First-principles data

hybrid DFT (HSE06) predicts that K2ScTlI6 (space group R3, No. 146) has a calculated Eg^dir of 3.360 eV.
r²SCAN+SOC predicts that WSTe (space group P2/m) has a DOS near EF (about ±0.2 eV) of 0.320 states/eV per atom.
PET-OMat-S (machine-learned potential) gives Y2MnS4 (space group Fd-3m, No. 227) (+1% strain applied along the [001] axis) a strain energy per atom of 0.380 meV/atom and a uniaxial stress (tension positive) of 0.516 GPa.
PBEsol+SOC predicts that MnCuZn6 (space group P4/mmm, No. 123) ((001) plane strained biaxially by +2%) has a magnetic moment per atom of 0.4 Bohr magnetons per atom.
hybrid DFT (HSE06) gives Nb3VAu2 (space group P1, No. 1) (remark: doubtful: it includes the strain energy of another functional's geometry) a relative energy E_rel (reference: Amm2 ordering) of 11.23 meV/atom.
SevenNet-0 (machine-learned potential) predicts that LuOF (space group R-3m) has a K0 of 142 GPa.
BEEF-vdW gives SbBPAs (space group R3m, No. 160) an atomic volume of 19 Å³/atom.
vdW-DF2 gives pyrochlore Lu2V2O7 a DOS near EF (about ±0.4 eV) of 0.397 states/eV per atom, a spin polarization around the Fermi energy of 93.44 % and a largest atomic spin magnetic moment of 0.965 Bohr magnetons. When it is measured, the ordered moment is 0.95 μB (powder, for V, 5 K, SQUID saturation moment per V).